First-principles data

crystal; symmetry; measured; functional; V/N [A^3/atom]
hexagonal Sc3In; P63/mmc; volume 23.13 Å³/atom (diffraction); revPBE+D3; 21.9
NaCl-type ytterbium monoselenide; -; volume 26.09 Å³/atom (diffraction); r2SCAN; 24.7
EuMg2Sb2; P-3m1; volume 29.49 Å³/atom (diffraction); r2SCAN; 29.3
fcc iridium; -; volume 14.15 Å³/atom (diffraction); B3LYP; 14.7
karrooite (magnesium dititanate); Cmcm; volume 11.37 Å³/atom (diffraction); PBEsol, at 300 K with vibrations, on the crystal relaxed again in that; 11.4
LuNiSi3; Cmmm; -; optB86b-vdW; 15.7
α-titanium; -; volume 17.66 Å³/atom (diffraction); r2SCAN+rVV10; 17.2
gamma-CuTi-type AgZr; -; volume 19.85 Å³/atom (diffraction); PET-OMATPES (a learned potential that was trained on r2SCAN), at its own relaxed structure and not DFT's; 20.0
BaHgS2; Pmc21; volume 27.86 Å³/atom (296 K, diffraction); optB86b-vdW; 27.7
ytterbium; Fm-3m; Yb (P63/mmc): volume 41.63 Å³/atom (diffraction); PBEsol; 32.6
lithium metasilicate; Cmc2_1; volume 9.84 Å³/atom (diffraction); r2SCANh; 9.7
half-Heusler CdLiP; -; -; PBE; 19.2
defect chalcopyrite zinc thiogallate; -; -; PBE0; 21.2
Be3Al2Si6O18; P6/mcc; volume 11.64 Å³/atom (diffraction); optB86b-vdW; 11.9
titanium tin carbide MAX phase; P6_3/mmc; -; r2SCANh; 14.8
hexagonal close-packed zinc; -; volume 15.21 Å³/atom (diffraction); rVV10; 15.9